First-principles data

Pt2Pd2GeSi3 (Pm), -0.8% biaxial strain in the (001) plane; r²SCAN; DOS near E_F (about ±0.2 eV): 0.260 states/eV per atom
tetragonal Ba2La2MnO6 (No. 139), -0.5% [110] uniaxial strain; PW91; maximum atom-resolved spin moment: 3.630 μB
WMoN2 (Pmm2), +2% biaxial strain in the (001) plane; PBEsol; DOS near E_F (about ±0.2 eV): 0.526 states/eV per atom; average Fermi velocity: 5.387 10⁵ m/s; strain-induced change in total energy: 19.40 meV per atom; mean in-plane stress (negative in compression): 15.26 GPa
FeNbSe4, sheet; LDA (VWN); calculated band gap: 0.00 eV
rhombohedral Sc2YAlO6 (No. 146); revTPSS; calculated minimum direct energy gap: 4.679 eV
cubic NiSi2 (No. 225), 3 GPa; PBE; lowest zone-centre optic mode frequency (negative when imaginary): 308.8 cm-1
trigonal GaVC2 (No. 156); PBE; electron effective mass: 9.26 m_0
orthorhombic CaZrMn2Co2 (No. 44), +1% biaxial strain parallel to (001); PBEsol; DOS near E_F (about ±0.2 eV): 1.010 states/eV per atom; spin polarization ratio near the Fermi energy: -13.05 %; maximum atom-resolved spin moment: 2.121 μB; strain-induced change in total energy: 1.168 meV per atom; mean in-plane stress (negative in compression): 1.355 GPa
trigonal Pd5Hg (No. 156), using the Ag5Hg cell parameters; PBE (remark: doubtful); DOS near E_F (about ±0.4 eV): 1.396 states/eV per atom
Ni2In3 (P-3m1), +0.5% biaxial strain in the (11-20) plane; optB86b-vdW; DOS near E_F (about ±0.2 eV): 0.331 states/eV per atom
trigonal ordered Mg0.5Zn0.5O (No. 156), 5 GPa; HSE06@PBE; calculated minimum direct energy gap: 3.721 eV [experimental value: Mg0.5Zn0.5O (alloy, P63mc): band gap 4.5 eV (film)]
CSiO4 (F-43m); PBE+rVV10L; lowest zone-centre optic mode frequency (negative when imaginary): -220.6 cm-1
tetragonal KCu2BN2 (No. 139); PET-OMat-S (machine-learned potential); formation energy from the elements: 0.03 eV per atom
tetragonal Pb3Sn2ZnS6 (No. 99), 0.5 GPa; PBEsol; cell volume per atom: 23.6 A^3/atom
cubic Mn3NiN (No. 221), -1.5% [001] uniaxial strain; PBEsol; spin polarization ratio near the Fermi energy: 6.21 %; maximum atom-resolved spin moment: 1.838 μB; strain-induced change in total energy: 2.230 meV per atom; uniaxial normal stress (compression negative): -4.003 GPa
trigonal Cd3Mg3S5Se (No. 156); r²SCAN; calculated band gap: 2.08 eV